Computed values

Al2PtCo2La [Cccm] was studied in HSE06 hybrid DFT, where its calculated band gap Eg equals 0.0 eV.
Within r2SCAN meta-GGA, CsAgMgTe2 [I-4m2] (+3% uniaxial strain along [100], other dimensions held) is found to have a mean nearest-neighbour (NN) spacing of 3.099 Å, a shortest Te nearest-neighbour distance of 2.861 Å and a maximum distance from Te to its first-shell neighbors of 2.891 Å.
Within OFR2, Ta2ZrWC3 [R3m] is found to have a density of electronic states g(E) within roughly 0.2 eV on either side of the Fermi level of 0.414 states/eV per atom.
GaInNa2Se4 [I-4] was studied in r2SCAN meta-GGA, where its theoretical density equals 3.994 g cm⁻³, its mean nearest-neighbour (NN) spacing equals 2.554 Å, its a equals 6.695 Å, its c equals 10.14 Å, its avg. distance from Ga to its 4 NNs equals 2.410 Å and its avg. distance from In to its 4 NNs equals 2.593 Å.
Within r2SCAN+D4, In2Mg6N [Fm-3m] is found to have a cell volume per atom of 19 Å^3/atom.
Within PET-OMAD-S (machine-learned potential), SnGe4 [C2/m] is found to have a cell volume per atom of 25 Å^3/atom.
Experiment gives TiS2 (C2/m) a volume of 39.12 Å³/atom (diffraction). cubic TiS2 [Fd-3m] was studied in GFN1-xTB (tight binding), where its cell volume per atom equals 19 Å^3/atom.
Within PET-OMat-S (machine-learned potential), In4N2PAs [I-42m] (remark: without LO-TO splitting) is found to have an ω_max(Γ) of 438 cm-1.
In the lab, unstrained PbS (Fm-3m) shows a volume of 25.91 Å³/atom (150 K, diffraction). galena (PbS) (uniaxial strain ∥ [110]: +0.5%) was studied in HSE06 hybrid DFT, where its cell volume per atom equals 27 Å^3/atom.
TaTe4 [P4/mcc] was studied in DFT (PBEsol) (remark: without LO-TO splitting), where its ω_max(Γ) equals 181 cm-1.
Experiment gives unstrained AgCl (Fm-3m) a static permittivity of 11.2 (298 K). rock-salt AgCl [Fm-3m] (uniaxial strain ∥ [111]: -0.8%) was studied in r2SCAN meta-GGA, where its static k value equals 11.
Within SCAN, Pb4S2SeTe [P4mm] is found to have a formation enthalpy of -0.5 eV/atom.
PtBaGe3 [I4mm] was studied in DFT (PBEsol), where its formation enthalpy equals -0.7 eV/atom.
In experiments on Al2ZnSe4 (I-4), the band gap is 3.5 eV (single crystal, 298 K). Al2ZnSe4 [P-42m] was studied in PBEsol+D3, where its calculated band gap Eg equals 2.0 eV.
Within DFT (PBEsol), Ta2W4Mo [R-3m] (+1.6% uniaxial strain along [0001]) (remark: without LO-TO splitting) is found to have an ω_max(Γ) of 238 cm-1.
Sn2ZrS4Se2 [Cm] (under biaxial strain of +1.5% in the (010) plane) was studied in MN15-L, where its calculated direct gap Eg,dir equals 1.527 eV.
ZnSr2AsSb [P2_1/m] was studied in DFT (PBEsol), where its formation enthalpy equals -0.9 eV/atom.
α-B (uniaxial strain ∥ [11-20]: +0.75%) was studied in r2SCAN meta-GGA, where its average transverse strain equals -0.113 %.
Within r2SCAN meta-GGA, Cu3AsSe4 [P-43m] is found to have a density of electronic states g(E) within roughly 0.2 eV on either side of the Fermi level of 0.370 states/eV per atom.
SnScIO6 [P312] (ε_biax = +2.4% in the (0001) plane, all other strains zero) was studied in r2SCAN meta-GGA, where its calculated direct gap Eg,dir equals 1.686 eV.
Within HSE06 hybrid DFT, CuTa [Pmmn] is found to have a density of electronic states g(E) within roughly 0.2 eV on either side of the Fermi level of 0.353 states/eV per atom and an average Fermi velocity of 5.579 10⁵ m/s.
Experimentally, SrCl2 (Fm-3m) has a band gap of 7.5 eV (Cl K and L2). Within DFT-LDA, fluorite-type SrCl2 [Fm-3m] is found to have a calculated direct gap Eg,dir of 5.099 eV.
Within HSE06 hybrid DFT, CoN [F-43m] (under 12 GPa) is found to have a calculated band gap Eg of 0.0 eV.
Within r2SCAN meta-GGA, A15 Cr3Si (under biaxial strain of -2.4% in the (110) plane) is found to have a lowest q = 0 optical phonon frequency ν_opt (minus sign if imaginary) of 225.3 cm-1.
Within HSE06 hybrid DFT, Hg2PbZnSeTe3 [Pmm2] (remark: without LO-TO splitting) is found to have an ω_max(Γ) of 189 cm-1.
YScAlN3 [P3m1] was studied in PET-OMAD-S (machine-learned potential), where its incompressibility equals 196 GPa.
Within DFT-LDA, Fe3MoSi2 [P4/mmm] (uniaxial strain ∥ [001]: -0.8%) is found to have a density of electronic states g(E) within roughly 0.2 eV on either side of the Fermi level of 0.516 states/eV per atom, a strain energy of 0.751 meV atom⁻¹ and a longitudinal stress in uniaxial tension (+) or compression (−) of -2.701 GPa.
When unstrained AlN (P63mc) is measured, the volume is 10.43 Å³/atom (diffraction). AlN [R3m] (uniaxial strain ∥ [0001]: +0.8%) was studied in PBEsol+D3(BJ), where its cell volume per atom equals 10 Å^3/atom.
Within PBEsol+D3(BJ), Hg2Cd2Se3Te [Pm] is found to have a formation enthalpy of -0.3 eV/atom.
ordered Sn0.125Ge0.125Si0.75 [P-42m] was studied in PET-OMAD-S (machine-learned potential) (remark: without LO-TO splitting), where its ω_max(Γ) equals 466 cm-1.
Pd3La4O8 [I4/mmm] was studied in MACE-MPA-0 (machine-learned potential), where its lowest q = 0 optical phonon frequency ν_opt (minus sign if imaginary) equals -48.17 cm-1.
Nb2B [R3m] was studied in HSE06 hybrid DFT, where its cell volume per atom equals 14 Å^3/atom.